Simulation summary

When double perovskite Sr2CaWO6 (No. 14) is calculated with Boltzmann equation in r2SCAN, the wave-like tunneling fraction of the lattice thermal conductivity at room temperature from the Boltzmann transport equation with r2SCAN is 15.03 %, the ratio of κL in the most conductive direction to that in the least conductive at room temperature (Boltzmann transport, r²SCAN) is 1.19, the lowest principal lattice thermal conductivity at room temperature from the phonon Boltzmann equation with r2SCAN force constants is 2.48 W/(m·K), the mean relative phonon linewidth at room temperature (r2SCAN) is 3.4 % and the lattice thermal conductivity (κxx + κyy + κzz)/3 at room temperature in r2SCAN is 2.69 W/(m·K). When orthorhombic Ni2PdSi (No. 63) is calculated with phonons alone in r2SCAN, at 300 K, the electronic mean free path ℓ at room temperature from r²SCAN, with any spin–orbit coupling correction included is 9.8 nm and the ρph(300 K) is 11.10 uOhm cm. We ran PBE0 on Sc2Ge2O7 (Fd-3m) and found that its ΔEf is -2.65 eV atom⁻¹. When hexagonal TiMoC2 (No. 194) is calculated with r²SCAN, the ΔEf is -0.63 eV atom⁻¹. When hexagonal Cu3Zn (No. 187) is calculated with r²SCAN, the shear modulus μ is 42 GPa and the E is 115 GPa. We ran linear response in r2SCAN on orthorhombic Ca3Sn5 (No. 63) and found that its r2SCAN electron-phonon coupling strength is 0.52. When orthorhombic Sc3IrO (No. 63) is calculated with the Boltzmann equation for a metal (on r2SCAN's electron-phonon coupling, with PBEsol's spin-orbit correction), the electronic mean free path ℓ at room temperature from r²SCAN, with any spin–orbit coupling correction included is 3.0 nm, the ρph(300 K) is 102.63 uOhm cm, the r2SCAN resistivity of a square wire of width 8 nm at room temperature, including any spin-orbit correction is 92.9 uOhm cm, the Drude relaxation time at room temperature (r2SCAN, with any spin-orbit correction) is 11.5 fs, the resistivity anisotropy ρ_max/ρ_min (r2SCAN, with any spin-orbit correction) is 2.16 and the minimum over directions of the phonon-limited resistivity ρ at room temperature (r2SCAN, with SOC correction if any) is 73.84 uOhm cm. When FeIrO4 (I41md) is calculated with r²SCAN, the crystallographic density Dx is 8.38 g/cm³, the decomposition energy (negative if stable) is 13 meV/atom and the E_coh is 5.04 eV atom⁻¹. We ran r²SCAN on the (311) surface of cubic Pa2Co6B (No. 225) and found that its electron work function is 3.74 eV. We ran r²SCAN on orthorhombic InGaSeS2 (No. 36) and found that its phonon frequency with the largest IR intensity is 377 cm^-1, its maximum IR mode intensity is 312 km/mol per formula unit, its total IR intensity per unit volume is 12.94 km/mol per Å³, its IR intensity ratio I_max/ΣI is 20 % and its ω_max(Γ) without LO-TO splitting is 381 cm^-1. When Y2Se3 (Fddd) is calculated with r2SCAN+rVV10, the V/N is 28.6 Å³ per atom. We ran PBE0 on triclinic K2B4O7 (No. 2) and found that its theoretical direct gap Eg^dir is 7.34 eV, its crystallographic density Dx is 2.46 g/cm³ and its decomposition energy (negative if stable) is -17 meV/atom. We ran TASK on trigonal KLiTiF6 (No. 149) and found that its theoretical TASK band gap indirectness (E_dir − Eg) is 0.01 eV. When CuGa3P2Se2 (P-4m2) (temperature: 300, bands: hse06, carriers: electrons, doping: 19) is calculated with r2SCAN's bands fitted to HSE06's (with spin-orbit coupling), the band-gap energy of the bands employed, from HSE06 with spin-orbit coupling (SOC) is 1.58 eV. We ran Boltzmann equation in r2SCAN, with Te's mass set to 74.9 on monoclinic RuAsTe (No. 14) (temperature: 300, mass of: Te, mass: 74.9) and found that its wave-like tunneling fraction of the lattice thermal conductivity at room temperature from the Boltzmann transport equation in r2SCAN with the mass of one element altered is 0.40 %, its four-phonon scattering fraction for heat-carrying modes at room temperature from the Boltzmann transport equation with r2SCAN and an altered atomic mass for one element is 3.7 %, its mean free path above which phonons carry half of the heat at room temperature (Boltzmann transport equation, r²SCAN, altered mass for one element) is 85.9 nm, its lattice thermal conductivity along the a axis at room temperature from the Boltzmann transport equation in r2SCAN with the atomic mass of one element changed is 25.15 W/(m·K), its b-direction κph at room temperature from the Peierls–Boltzmann equation at the r²SCAN level, with one element assigned a different atomic mass is 27.16 W/(m·K) and its c-axis lattice thermal conductivity at room temperature from the Boltzmann transport equation in r2SCAN with the atomic mass of one element altered is 29.43 W/(m·K). We ran r²SCAN on the (0001) surface of C40 TaSi2 (No. 181) and found that its electron work function is 4.21 eV. As measured, TaSi2 (P6222) has a work function of 4.71 eV (298 K). We ran r2SCAN+rVV10 on the (01-11) surface of trigonal CoPdSb2 (No. 164) and found that its electron work function is 4.68 eV. When rhombohedral Gd3ScO6 (No. 148) is calculated with r²SCAN, the ΔEf is -3.76 eV atom⁻¹. When triclinic Te2Se3Br (No. 2) is calculated with r2SCAN+rVV10, the V/N is 31.7 Å³ per atom. We ran r²SCAN on δ-Ni2Al3 and found that its shear modulus μ is 100 GPa and its E is 244 GPa. In the lab, Ni2Al3 (P-3m1) shows a Young's modulus of 224 GPa. We ran r²SCAN on HfNiAu (P-6m2) and found that its ΔEf is -0.33 eV atom⁻¹. When LiAlTe2 (I-42d) is calculated with strained cells' stresses (r2SCAN), the P-wave modulus (AMSET input) is 50 GPa. When monoclinic HgZn2Se3 (No. 9) is calculated with derived from HSE06 and from r2SCAN's bands fitted to HSE06's (with spin-orbit coupling), the theoretical electronic band gap Eg with SOC included is 1.27 eV. When orthorhombic Sc3AlSi2 (No. 71) is calculated with r²SCAN, the V/N is 18.8 Å³ per atom. When orthorhombic Cu3PS4 (No. 31) is calculated with r2SCAN+rVV10, the shear modulus μ is 39 GPa and the E is 103 GPa. We ran r2SCAN+U on orthorhombic CaCo2Tc2O8 (No. 44) (remark: the magnetic order is undecided) and found that its maximum atomic magnetic moment μ_max is 2.53 Bohr magnetons and its saturation magnetization is 0.29 T. When orthorhombic Y5Cu2Te2 (No. 64) is calculated with r2SCAN+rVV10, the theoretical band gap Eg is 0.00 eV. When monoclinic K4Fe2O5 (No. 14) is calculated with r²SCAN, the V/N is 16.6 Å³ per atom. We ran r²SCAN on cubic Mo3Ni2N (No. 213) and found that its ΔEf is -0.27 eV atom⁻¹. We ran HSE06 on orthorhombic Dy2YTaO7 (No. 63) (remark: 4f moments left out) and found that its net spin moment is 0.00 μB/atom. We ran r²SCAN on o-Zr3N4 and found that its V/N is 11.8 Å³ per atom. As measured, Zr3N4 (I-43d) has a volume of 10.94 Å³/atom (diffraction). When orthorhombic CuNb2O6 (No. 60) is calculated with r2SCAN+U (remark: without LO-TO splitting), the highest optical phonon frequency at Γ is 908 cm^-1.